Benchmark for C15 ThIr2

Band gap: calculated: LDA 0.00 eV; GGA-PBE 0.00 eV; GGA-PBEsol 0.00 eV; r2SCAN+rVV10 0.00 eV; r²SCAN 0.00 eV; AM05 0.00 eV | experiment: 0 eV (a metal, no gap)
Volume: calculated: r²SCAN 18.84 Å³/atom; SevenNet-0 (machine-learned potential) 19.13 Å³/atom; GGA-PBE 19.09 Å³/atom; AM05 18.32 Å³/atom; r2SCAN+rVV10 18.64 Å³/atom; MACE-MPA-0 (machine-learned potential) 19.09 Å³/atom; GGA-PBEsol 18.41 Å³/atom; LDA 18.27 Å³/atom | experiment: 18.60 Å³/atom (diffraction); 18.73 Å³/atom (diffraction)
Lattice constant a: calculated: r²SCAN 7.674 Å; GGA-PBEsol 7.617 Å | experiment: 7.664 Å (C15); 7.661 Å (diffraction); 7.642 Å (diffraction)
Debye temperature: calculated: MACE-MPA-0 (machine-learned potential) 202.7 K; r²SCAN 263 K; GGA-PBEsol 272.9 K; SevenNet-0 (machine-learned potential) 157.7 K | experiment: 230 K (calorimetric, T³ term of the low-temperature heat capacity)
Formation energy: calculated: r2SCAN+rVV10 -0.858 eV/atom; SevenNet-0 (machine-learned potential) -0.845 eV/atom; AM05 -0.8 eV/atom; MACE-MPA-0 (machine-learned potential) -0.821 eV/atom; r²SCAN -0.864 eV/atom; GGA-PBEsol -0.796 eV/atom; the RPA on formation and cohesion (on r2SCAN's orbitals) -0.75 eV/atom; GGA-PBE -0.808 eV/atom; LDA -0.818 eV/atom | experiment: -234 kJ/mol, or -0.8084 eV/atom (formation enthalpy, high-temperature direct synthesis calorimetry); -234 kJ/mol, or -0.808 eV per atom (formation enthalpy, give or take 0.035, by high-temperature direct synthesis calorimetry)